Simulation summary

Task: estimate the HSE06 hybrid DFT result for La3CuGa2 [P4/mmm].
Answer: calculated band gap Eg 0.00 eV

Q: What does MACE-MPA-0 (machine-learned potential) give for CaAgP [P63/mmc]?
A: The V/N is 21.2 Å³ per atom.
In the lab, CaAgP (P-62m) shows a volume of 19.93 Å³/atom (diffraction).

Task: estimate the r2SCAN meta-GGA result for Mo2Si3C5 [R3m] (uniaxial [0001] strain of -1%).
Answer: lattice parameter a 3.106 Å, c 40.52 Å, D_calc 4.947 g/cm³, average nearest-neighbour interatomic distance 1.914 Å, shortest Si–neighbor distance in the first coordination shell 1.874 Å and longest center-to-vertex distance in the Si coordination polyhedron 1.934 Å

Q: What does MS0 give for K2SnNbO6 [Fm-3m]?
A: The formation energy from the elements is -2.11 eV atom⁻¹.

Q: What does MACE-MPA-0 (machine-learned potential) give for Zr3VCN [Imm2] (at the lattice parameters of Ti3VCN)?
A: The frequency of the lowest Γ-point optical mode (negative values denote imaginary frequencies) is 172.8 cm^-1.

Q: What does DD-r2SCANH give for elpasolite Rb2KGaF6 [Fm-3m]?
A: The calculated band gap Eg is 11.93 eV.

Q: What does r2SCAN+D4 give for In2Ga3N5 [I-4m2]?
A: The formation energy from the elements is -0.43 eV atom⁻¹.

Q: What does DFT (PBEsol) give for AuIrS2 [R-3m] (+2% strain along the [0001] axis, no transverse cell relaxation)?
A: The strain-induced change in total energy is 7.522 meV per atom and the longitudinal stress in uniaxial tension (+) or compression (−) is 6.315 GPa.

Q: What does r2SCAN+D3(BJ)-ATM give for KGaO2 [P63/mmc]?
A: The conduction-band effective mass is 0.34 m_e.

Q: What does DFT-LDA give for GeSiS4 [I-4]?
A: The calculated band gap Eg is 2.27 eV.

Task: estimate the MGGAC result for CaCdSe2 [R-3m] (remark: doubtful).
Answer: hole effective mass mh* harmonically averaged over directions 0.528 m_e

Q: What does r2SCAN meta-GGA give for BaSrCa2O8 [C2/m] (remark: doubtful)?
A: The conduction-band effective mass is 0.82 m_e.

Q: What does HSE06 hybrid DFT give for InAl2NP2 [Imm2]?
A: The calculated band gap Eg is 1.77 eV.

Q: What does r2SCAN meta-GGA give for TiAgAl5 [P4/mmm]?
A: The formation energy from the elements is -0.13 eV atom⁻¹.

Task: estimate the PET-OMAD-S (machine-learned potential) result for delta-Pd2Al3 [P-3m1] (under 4.5 GPa) (remark: without LO-TO splitting).
Answer: top zone-centre optical mode 357 cm^-1

Task: estimate the WC result for InGaSbAs [P3m1] (remark: doubtful: it includes the strain energy of another functional's geometry).
Answer: formation energy from the elements -0.11 eV atom⁻¹

Q: What does PBEsol on HSE06 bands + SOC give for LiScC [F-43m] (uniaxial [111] strain of -2%)?
A: The isotropically averaged electron mobility μe at 300 K is 261.1 cm2/V·s, the μe along the stress axis at 300 K is 243.9 cm2/V·s, the mean transverse electron mobility (⊥ to the loading axis, 300 K) is 269.6 cm2/V·s, the directionally averaged hole mobility at 300 K is 68.91 cm2/V·s, the 300 K mobility of holes in the loading direction is 110.7 cm2/V·s and the average hole mobility perpendicular to the stress at 300 K is 47.99 cm2/V·s.

Q: What does DFT (PBEsol) give for HfAlB4 [P6/mmm] (1/1 superlattice)?
A: The room-temperature resistivity is 10.7 μΩ cm.

Task: estimate the PET-OMat-S (machine-learned potential) result for InAlO3 [R-3].
Answer: frequency of the lowest Γ-point optical mode (negative values denote imaginary frequencies) 139.8 cm^-1, isotropic average of the lattice thermal conductivity tensor at 300 K 10.25 W m-1 K-1, phonon thermal conductivity perpendicular to the c-axis at 300 K 9.947 W m-1 K-1, c-axis κ_lat at 300 K 10.86 W m-1 K-1 and average κL at 300 K (isotopically pure) 10.26 W m-1 K-1

Task: estimate the HISS result for La4O [Pm-3m] (-1.6% biaxial strain in the (110) plane).
Answer: frequency of the lowest Γ-point optical mode (negative values denote imaginary frequencies) 71.65 cm^-1

Q: What does r2SCAN meta-GGA give for MoSe3 [Imma]?
A: The D_calc is 6.023 g/cm³, the average nearest-neighbour interatomic distance is 2.487 Å, the lattice parameter a is 7.092 Å, the lattice constant b is 8.619 Å, the c is 6.005 Å and the first-shell ⟨d⟩ at the Se site is 2.487 Å.

Task: estimate the r2SCAN meta-GGA result for K2PdSe2 [Immm] (remark: without LO-TO splitting).
Answer: top zone-centre optical mode 230 cm^-1

Task: estimate the r2SCAN+rVV10 result for Mg2ZnCd2O5 [Imm2].
Answer: V/N 13.3 Å³ per atom

Task: estimate the DFT (PBEsol) result for Be4Te3O [Amm2].
Answer: optical reflectivity at a wavelength of 589 nm 25.20 %, real refractive index (589 nm) 2.997, absorption index k at 589 nm 0.224, real refractive index (193 nm) 1.912 and absorption index k at 193 nm 2.564

Task: estimate the optB88-vdW result for Ti2Ru [I4/mmm].
Answer: average DOS within approximately ±0.2 eV of the Fermi level 0.993 states/eV per atom and avg. Fermi velocity vF 3.116 10⁵ m/s

Q: What does HSE06+D3 give for Zr3SeS5 [R3]?
A: The calculated band gap Eg is 1.68 eV.

Q: What does DFT-LDA give for PbCd2STe2 [P3m1] (remark: without LO-TO splitting)?
A: The top zone-centre optical mode is 243 cm^-1.

Q: What does r2SCAN meta-GGA give for Hf2TiAg [P4/mmm]?
A: The average DOS within approximately ±0.2 eV of the Fermi level is 0.849 states/eV per atom, the avg. Fermi velocity vF is 2.652 10⁵ m/s, the free-carrier plasma energy averaged over all directions is 3.186 eV, the ωp (basal plane) is 3.457 eV, the c-axis unscreened plasma energy is 2.560 eV and the orientationally averaged ρλ figure of merit is 16.22 10⁻¹⁶ Ω m².

Task: estimate the DFT (PBEsol) result for MnGaAl2 [I4/mmm] (remark: without LO-TO splitting).
Answer: top zone-centre optical mode 391 cm^-1

Task: estimate the r2SCAN+rVV10 result for TaWSe3Te [P3m1] (+1.5% shear strain between [0001] and [1-100]).
Answer: average DOS within approximately ±0.2 eV of the Fermi level 0.493 states/eV per atom

Task: estimate the HSE06 hybrid DFT result for AuAg4Sn [Pm].
Answer: average DOS within approximately ±0.4 eV of the Fermi level 0.224 states/eV per atom

Q: What does r2SCAN+SOC give for Pd2CuSn [I4/mmm] (-1.5% biaxial strain in the (010) plane)?
A: The average DOS within approximately ±0.2 eV of the Fermi level is 0.385 states/eV per atom, the avg. Fermi velocity vF is 8.086 10⁵ m/s, the strain-induced change in total energy is 2.055 meV per atom and the ⟨σ∥⟩ (tension positive) is -1.417 GPa.